PbB2ZrS3O3 [P1] by DFT-PBEsol (remark: without LO-TO splitting) → highest phonon wavenumber at q = 0 (without LO–TO splitting) 1248 1/cm
AuY2O2 [I4/mmm, tetragonal] by DFT-HSE06 (remark: without LO-TO splitting) → highest phonon wavenumber at q = 0 (without LO–TO splitting) 537 1/cm
PbBeGe2P4 [I-4, tetragonal] by DFT-PBEsol (remark: without LO-TO splitting) → highest phonon wavenumber at q = 0 (without LO–TO splitting) 496 1/cm
ZnBr2 [P-3m1, trigonal] by DFT (LDA) (remark: without LO-TO splitting) → highest phonon wavenumber at q = 0 (without LO–TO splitting) 200 1/cm
Al4PtGe [P4/mmm, tetragonal] by DFT-PBEsol (remark: without LO-TO splitting) → highest phonon wavenumber at q = 0 (without LO–TO splitting) 360 1/cm
AlBN2 [Pmn2_1, orthorhombic], -0.5% (001) biaxial strain by DFT-r2SCAN (remark: without LO-TO splitting) → highest phonon wavenumber at q = 0 (without LO–TO splitting) 1010 1/cm
Tl2PBi [I-42d] by DFT (LDA) (remark: without LO-TO splitting) → highest phonon wavenumber at q = 0 (without LO–TO splitting) 277 1/cm
AlGa2SbAs2 [Cm, monoclinic] by DFT-PBEsol (remark: without LO-TO splitting) → highest phonon wavenumber at q = 0 (without LO–TO splitting) 349 1/cm
ScGeTe3 [P-31m, trigonal], fixed ScSiTe3 cell by PET-OMat-S+D3(BJ) (machine-learned potential) (remark: without LO-TO splitting) → highest phonon wavenumber at q = 0 (without LO–TO splitting) 292 1/cm
InGa2B2P5 [Cm, monoclinic] by DFT-HSE06 (remark: without LO-TO splitting) → highest phonon wavenumber at q = 0 (without LO–TO splitting) 689 1/cm
ScYO3 [Imma, orthorhombic] by DFT-r2SCAN (remark: without LO-TO splitting) → highest phonon wavenumber at q = 0 (without LO–TO splitting) 704 1/cm
Ru2MoNb3 [Cmmm, orthorhombic] by DFT-HSE06 (remark: without LO-TO splitting) → highest phonon wavenumber at q = 0 (without LO–TO splitting) 260 1/cm
Mg2SnLi2Te4 [C2/m, monoclinic] by DFT-PBEsol (remark: without LO-TO splitting) → highest phonon wavenumber at q = 0 (without LO–TO splitting) 301 1/cm
Cu2ZnSiS2Se2 [Fmm2], at 6 GPa by DFT-PBEsol (remark: without LO-TO splitting) → highest phonon wavenumber at q = 0 (without LO–TO splitting) 489 1/cm
La6IrO12 [R-3], +2.4% uniaxial strain along [0001], other dimensions held by DFT-HSE06 (remark: without LO-TO splitting) → highest phonon wavenumber at q = 0 (without LO–TO splitting) 683 1/cm
chalcopyrite InLiTe2, +1.6% (110) biaxial strain by DFT-r2SCAN (remark: without LO-TO splitting) → highest phonon wavenumber at q = 0 (without LO–TO splitting) 305 1/cm
TaMoRu4Rh2 [P4/mmm] by PET-OMat-S (machine-learned potential) (remark: without LO-TO splitting) → highest phonon wavenumber at q = 0 (without LO–TO splitting) 217 1/cm
CGe12Si3 [P3m1] by DFT-PBEsol (remark: without LO-TO splitting) → highest phonon wavenumber at q = 0 (without LO–TO splitting) 628 1/cm
Ca2SrBaSb2O [I4mm, tetragonal], -3.6% (001) biaxial strain by SevenNet-0 (machine-learned potential) (remark: without LO-TO splitting) → highest phonon wavenumber at q = 0 (without LO–TO splitting) 246 1/cm
Sb2OSe2 [C2/m] by MACE-MPA-0+D3(BJ) (machine-learned potential) (remark: without LO-TO splitting) → highest phonon wavenumber at q = 0 (without LO–TO splitting) 520 1/cm
MgCsSbBr6 [P312, trigonal] by r2SCAN+D3(BJ) (remark: without LO-TO splitting) → highest phonon wavenumber at q = 0 (without LO–TO splitting) 250 1/cm
CoHf5 [P4/mmm, tetragonal] by PET-OMat-S (machine-learned potential) (remark: without LO-TO splitting) → highest phonon wavenumber at q = 0 (without LO–TO splitting) 155 1/cm
Sn2ZrS3Se3 [P3m1, trigonal], under uniaxial strain of +1.5% in the [11-20] direction, other dimensions fixed by HSE06+D3(BJ) (remark: without LO-TO splitting) → highest phonon wavenumber at q = 0 (without LO–TO splitting) 344 1/cm
Zn2GeO4 [I-42m, tetragonal] by rigid-ion Morse (force field) (remark: doubtful: it relaxed to a cell whose proportions differ from the given one's by over 8%; without LO-TO splitting) → highest phonon wavenumber at q = 0 (without LO–TO splitting) 854 1/cm [observed: Zn2GeO4 (R-3): highest zone-centre phonon = 802 cm⁻¹ (micro-Raman)]
CuInSiTe4 [I-4] by MACE-MPA-0 (machine-learned potential) (remark: without LO-TO splitting) → highest phonon wavenumber at q = 0 (without LO–TO splitting) 329 1/cm
Sc3Ba3Ge2SbO14 [P321, trigonal] by DFT-r2SCAN (remark: without LO-TO splitting) → highest phonon wavenumber at q = 0 (without LO–TO splitting) 815 1/cm
AlNi [C2/m, monoclinic] by DFT-r2SCAN (remark: without LO-TO splitting) → highest phonon wavenumber at q = 0 (without LO–TO splitting) 399 1/cm
BiMgO3 [R-3, rhombohedral], +2% (10-10) biaxial strain, out-of-plane dimension fixed by DFT-HSE06 (remark: without LO-TO splitting) → highest phonon wavenumber at q = 0 (without LO–TO splitting) 582 1/cm
Li4Rb2KCsTe4 [I4mm, tetragonal] by DFT-r2SCAN (remark: without LO-TO splitting) → highest phonon wavenumber at q = 0 (without LO–TO splitting) 318 1/cm
ordered Sn0.125Si0.875 [Cm, monoclinic], -1.6% (001) biaxial strain by GFN1-xTB (tight binding) (remark: without LO-TO splitting) → highest phonon wavenumber at q = 0 (without LO–TO splitting) 483 1/cm
Zn2InNi2Ca [P-3m1, trigonal], fixed CaNi2AgZn2 cell by DFT-HSE06 (remark: without LO-TO splitting) → highest phonon wavenumber at q = 0 (without LO–TO splitting) 219 1/cm
In2ZnLa3 [P4/mmm, tetragonal] by DFT-PBEsol (remark: without LO-TO splitting) → highest phonon wavenumber at q = 0 (without LO–TO splitting) 119 1/cm